Computed values

We ran HSE06 hybrid DFT on La₃Cu₃Bi₄ (I-43d) and found that its theoretical direct band gap is 0.59 eV and its theoretical Eg (with SOC) is 0.25 eV.

We ran r2SCANh on 3R-silver gallate and found that its theoretical direct band gap is 3.23 eV, its theoretical Eg (with SOC) is 1.88 eV, its D_calc is 7.32 g/cc and its formation energy with respect to competing phases is -57 meV/atom. Experiment gives it a band gap of 2.38 eV (α, delafossite). Experiment gives AgGaO2 (β, cristobalite structure, Pna21) a band gap of 2.18 eV.

We ran HSE06 hybrid DFT on thiospinel CoRh₂S₄ (Fd-3m) and found that its theoretical direct band gap is 1.56 eV and its theoretical Eg (with SOC) is 1.41 eV.

When Sr₃AlO₄F (I4/mcm) is calculated with HSE06 hybrid DFT, the theoretical direct band gap is 6.30 eV and the theoretical Eg (with SOC) is 5.92 eV.

When ScAsTe (Pnma) is calculated with HSE06 hybrid DFT, the theoretical direct band gap is 0.58 eV and the theoretical Eg (with SOC) is 0.45 eV.

When GaAlO₃ (Pna2₁) is calculated with HSE06 hybrid DFT, the theoretical direct band gap is 5.45 eV and the theoretical Eg (with SOC) is 5.45 eV. In experiments on GaAlO3 (alloy, R-3c), the band gap is 6.45 eV (film, XPS energy-loss onset).

When BaLa₂ZnO₅ (I4/mcm) is calculated with HSE06 hybrid DFT, the theoretical direct band gap is 4.91 eV.

When calcium indium oxide (Fd-3m) is calculated with r2SCANh, the theoretical direct band gap is 3.45 eV, the theoretical Eg (with SOC) is 3.45 eV, the D_calc is 5.59 g/cc and the formation energy with respect to competing phases is 16 meV/atom. As measured, CaIn2O4 (Pnma) has a band gap of 3.2 eV (powder, approximate, RuO2-loaded photocatalyst).

We ran HSE06 hybrid DFT on α′-europium(II) orthosilicate and found that its theoretical direct band gap is 2.19 eV. Experimentally, Eu2SiO4 (P21/c) has a band gap of 2.5 eV (295 K, optical absorption edge).

When Al₇AsTe₁₆O₄₄ (P1) is calculated with r2SCANh, the theoretical direct band gap is 3.75 eV, the theoretical Eg (with SOC) is 3.65 eV, the D_calc is 5.07 g/cc and the formation energy with respect to competing phases is 21 meV/atom.

We ran HSE06 hybrid DFT on Ba3Ga2O6 (I4/mmm) and found that its theoretical direct band gap is 2.94 eV and its theoretical Eg (with SOC) is 2.42 eV.

When NaTmTi₂O₆ (Pmn2₁) is calculated with HSE06+D3 (remark: 4f levels left out), the theoretical direct band gap is 4.24 eV and the theoretical Eg (with SOC) is 4.18 eV.

When CsBiHgTe₃ (Cmcm) is calculated with HSE06 hybrid DFT, the theoretical direct band gap is 1.15 eV.

We ran HSE06 hybrid DFT on YMoB₄ (Pbam) and found that its theoretical direct band gap is 0.63 eV, its theoretical Eg (with SOC) is 0.51 eV, its D_calc is 6.04 g/cc and its formation energy with respect to competing phases is -52 meV/atom. In experiments on YMoB4 (Pbam), the band gap is 0.28 eV (resistivity vs temperature).

We ran HSE06 hybrid DFT on Al4Sb3As (P-43m) and found that its theoretical direct band gap is 1.57 eV.

When double perovskite Sr₂CaTeO₆ is calculated with HSE06 hybrid DFT, the theoretical direct band gap is 5.57 eV, the D_calc is 5.24 g/cc and the formation energy with respect to competing phases is -32 meV/atom.